compound  space group  case  theory  remark  result  experiment
Cs₄MgAs₂Cl₁₂  R-3m, #166  (10-10) biaxial strain, ε∥ = +1%, ε⊥ = 0  MACE-MPA-0 (machine-learned potential)  -  total energy per atom referenced to zero strain 0.619 meV per atom; direction-averaged in-plane stress σip (positive for tension) 0.300 GPa  -
VNbS₄  P-6m2, #187  -  DFT-LDA  -  magnetic moment 0.0 μB per atom  -
Ga2Al3P5  I-4m2  at 6 GPa  PW91  doubtful  electron band mass 0.34 mₑ  -
TaReS₃Se  P3m1, #156  -  PBE+rVV10L  -  electronic density of states near the Fermi level (within about 0.2 eV) 0.687 states/eV per atom; spin polarization near the Fermi level 14.37 %; largest local spin magnetic moment μ_spin 0.281 Bohr magnetons  -
Ag₂In₂SnSb  P-4m2, #115  -  SCAN  -  electronic density of states near the Fermi level (within about 0.2 eV) 0.348 states/eV per atom  -
YGaN2  R-3m  -  PET-MAD-S 1.6 (machine-learned potential)  -  arithmetic mean of the Voigt and Reuss shear moduli 59.10 GPa; aggregate Young's modulus Y (VRH) 160.2 GPa; elastic constant C11 326.8 GPa; elastic constant C12 139.0 GPa; elastic constant C13 94.20 GPa; elastic constant C33 351.1 GPa  -
BaSrHfTiO6  Pmm2  -  TPSS  -  electron band mass 0.67 mₑ  -
Co₃Ag₃Sn₂  Pmm2, #25  -  DFT (PBE)  -  cell volume per atom 16 Å3/atom  -
CsLuS2  P63/mmc  +3% biaxial strain in the (0001) plane  DFT (PBEsol)  -  relative change in the (0001) interplanar spacing -1.643 %  -
CaCoOSe  Cmcm, #63  -  DFT (PBEsol)  -  E_f -1.4 eV atom⁻¹  -
Mn₃PtAu₂Sb₃  P3m1, #156  -  DFT-LDA  -  magnetic moment 1.5 μB per atom  -
cubic SrHfO₃  -  -  optB88-vdW  -  cell volume per atom 14 Å3/atom  -
MoSTe  R3m, #160  (0001) biaxial strain, ε∥ = -2.4%, ε⊥ = 0  PET-MAD-S 1.6+D3(BJ) (machine-learned potential)  -  lowest zone-center optical phonon frequency (negative if imaginary) 161.6 cm⁻¹  -
Zr₂TiMoSe₈  P2/m, #10  -  rev-vdW-DF2  -  cell parameter a 6.209 Å; b lattice parameter 3.583 Å; lattice parameter c 12.22 Å; theoretical density 5.853 g/cm3; average distance from each atom to its closest neighbor 2.598 Å; conventional-cell β 90.05 deg  -
In3GaSe3S  P3m1  at 1 GPa  r2SCAN+D3(BJ)  -  lowest zone-center optical phonon frequency (negative if imaginary) 21.38 cm⁻¹  -
TiAl  P-6m2, #187  (0001) biaxial strain, ε = -1%  DFT (PBEsol)  -  cell parameter a 2.816 Å; lattice parameter c 4.648 Å; theoretical density 3.894 g/cm3; average distance from each atom to its closest neighbor 2.816 Å; minimum first-shell coordination distance d_min of Al 2.816 Å; d_max from Al to its first coordination shell 2.836 Å  unstrained TiAl (P4/mmm): density = 3.91 g/cm³
baddeleyite TiO₂  -  (010) biaxial strain, ε∥ = -1.5%, ε⊥ = 0  PET-OMat-S (machine-learned potential)  -  total energy per atom referenced to zero strain 4.814 meV per atom; direction-averaged in-plane stress σip (positive for tension) -5.531 GPa  -
AgFeOTe  R3m, #160  -  PET-OMat-S (machine-learned potential)  not the ground state; without LO-TO splitting  highest Γ-point phonon frequency 477 cm⁻¹  -
TaMo₃S₈  Imm2, #44  under uniaxial strain of +0.5% in the [010] direction  PBE+D3(BJ)  -  d_max from Mo to its first coordination shell 2.411 Å; average transverse strain -0.018 %  -
ZrW2TiSi4  Pmm2  +0.5% biaxial strain in the (100) plane  DFT-LDA  -  d_max from Zr to its first coordination shell 2.975 Å; relative change in the (100) interplanar spacing -0.443 %  -
PtCuAl  F-43m, #216  -  DFT (PBEsol)  -  cell volume per atom 15 Å3/atom  -
SnSi₂O₆  C222, #21  -  SevenNet-l3i5 (machine-learned potential)  -  cell volume per atom 17 Å3/atom  -
ScNbO4  P-4m2  -  DFT (PBE)  -  harmonic average of the effective mass of holes over crystal directions 1.295 mₑ  -
Fe2P-type Pt₂Ge  -  -  DFT-LDA  -  electronic density of states near the Fermi level (within about 0.2 eV) 0.230 states/eV per atom  -
TiVO₄  Pnc2, #30  under uniaxial strain of -2% in the [001] direction  r2SCAN meta-GGA  doubtful: the run may have ended in a false, metastable or unconverged electronic or spin state  electronic density of states near the Fermi level (within about 0.4 eV) 0.379 states/eV per atom; largest local spin magnetic moment μ_spin 1.038 Bohr magnetons; total energy per atom referenced to zero strain 8.639 meV per atom; longitudinal stress in uniaxial tension (+) or compression (−) -3.952 GPa  -
TaFe2  Fd-3m  -  r2SCAN meta-GGA  -  magnetic moment 1.4 μB per atom  -
BaSrIn₄Sb₄  P-3m1, #164  -  PET-OMat-S (machine-learned potential)  -  E_f -0.5 eV atom⁻¹  -
Sn₄SSeTe₂  C2/m, #12  -  DFT-LDA  -  theoretical density 6.410 g/cm3; average distance from each atom to its closest neighbor 2.949 Å; cell parameter a 14.04 Å; b lattice parameter 4.268 Å; lattice parameter c 7.387 Å; conventional-cell β 100.1 deg  -
Nd₂VCrO₆  P4/mmm, #123  P = 4 GPa  DFT (PBE)  -  cell volume per atom 11 Å3/atom  -
sphalerite-type CdTe  -  -  DFT (PBE)  -  cell volume per atom 36 Å3/atom  volume = 34.01 Å³/atom (diffraction)
orthorhombic CrVO₄  -  under uniaxial strain of -1% in the [001] direction  DFT (PBE)  doubtful  harmonic average of the effective mass of holes over crystal directions 1.882 mₑ  -
Zr₂TiCrN₄  P2/m, #10  -  DFT (PBE)  -  E_f -1.3 eV atom⁻¹  -